Calculated properties

CdS3Sn2 [Cmmm], Cmmm atomic arrangement by r²SCAN => volume per atom 23.1 Å3/atom
Ni2PdSn4 [R-3m] by PBEsol => volume per atom 18.8 Å3/atom
Ag2F7Zn2 [C2/m] by SevenNet-l3i5 (machine-learned potential) (remark: doubtful: it relaxed to a cell whose proportions differ from the given one's by over 8%) => volume per atom 17.2 Å3/atom
Bi2O6U [P-3m1] by PBEsol+SOC => volume per atom 13.7 Å3/atom
AuTa4 [I4/m] by EAM (force field) (remark: doubtful: it relaxed to a cell whose proportions differ from the given one's by over 8%) => volume per atom 18.3 Å3/atom
As4Te5 [P21/m], at 0.5 GPa by HSE06+D3 => volume per atom 32.0 Å3/atom
Ag5Au4 [I4/mmm] by r²SCAN => volume per atom 17.4 Å3/atom
AsKO3 [Immm] by MACE-MPA-0 (machine-learned potential) => volume per atom 20.4 Å3/atom [measured: AsKO3 (P21/c): volume 17.18 Å³/atom (100 K, diffraction)]
CaF2 [P63/mmc], at 8 GPa by HSE06 => volume per atom 11.2 Å3/atom [measured: CaF2 (Fm-3m) at ambient pressure: volume 13.50 Å³/atom (100 K, diffraction)]
Nb3O6Sn [P6_322] by r²SCAN => volume per atom 14.1 Å3/atom
Co4NbTi5 [P4/mmm] by PBEsol => volume per atom 13.6 Å3/atom
C7H9N [Fdd2] by r2SCAN+rVV10 => volume per atom 8.9 Å3/atom [measured: volume 9.48 Å³/atom (120 K, diffraction)]